Calculated properties

We ran DFT-PBEsol on Ag2MgTeSe4 (Imma, no. 74) (Imma site ordering, fraction of unlike pairs = 46%) and found that its V/N is 22 A^3/atom.
When PbAg2SiO4 (I-4, no. 82) (4 GPa) is calculated with PET-MAD-S 1.6 (machine-learned potential), the V/N is 14 A^3/atom.
When TiZrHfS3Se3 (Cm, no. 8) is calculated with rev-vdW-DF2, the V/N is 22 A^3/atom.
When IrTiLiSi (F-43m, no. 216) is calculated with DFT-r2SCAN, the V/N is 13 A^3/atom.
We ran spline MEAM (force field) on face-centered cubic Ta and found that its V/N is 19 A^3/atom. As measured, Ta (P-421m) has a volume of 18.44 Å³/atom (295 K, diffraction).
When PtCuNi (Imma, no. 74) (4.5 GPa) is calculated with EAM (force field), the V/N is 12 A^3/atom.
We ran DFT-HSE06 on Pd4Ni4PtFeMn2 (P1, no. 1) and found that its V/N is 14 A^3/atom.
When GaMnPd2 (Fm-3m, no. 225) is calculated with DFT-r2SCAN, the V/N is 15 A^3/atom.
When Ga2CuAuLa (P4/nmm, no. 129) is calculated with DFT-PBEsol, the V/N is 19 A^3/atom.
When In5PSb4 (Cmmm) (at 3 GPa) is calculated with CHGNet 0.3.0 (machine-learned potential) (remark: doubtful: it relaxed to a cell whose proportions differ from the given one's by over 8%), the V/N is 25 A^3/atom.
When InN (P4_2/mnm, no. 136) (-0.5% (001) biaxial strain) is calculated with TM, the V/N is 16 A^3/atom. In experiments on unstrained InN (P63mc), the volume is 15.39 Å³/atom (diffraction).
When In3GaAs3Bi (Cm, no. 8) is calculated with PET-MAD-S 1.6+D3(BJ) (machine-learned potential), the V/N is 29 A^3/atom.
We ran PET-MAD-S 1.6 (machine-learned potential) on Li2MgSnS4 (I-4) and found that its V/N is 22 A^3/atom.
We ran DFT-PBEsol on AlGaIn2N4 (Imm2, no. 44) (+2% (001) biaxial strain) and found that its V/N is 13 A^3/atom.
We ran DFT-PBEsol on Ruddlesden-Popper SnBa2O4 (+2% axial strain in the [110] direction) and found that its V/N is 16 A^3/atom. Experimentally, unstrained SnBa2O4 (I4/mmm) has a volume of 16.17 Å³/atom (diffraction).
We ran DFT-r2SCAN on AlIn4P4As (I-4m2, no. 119) and found that its V/N is 25 A^3/atom.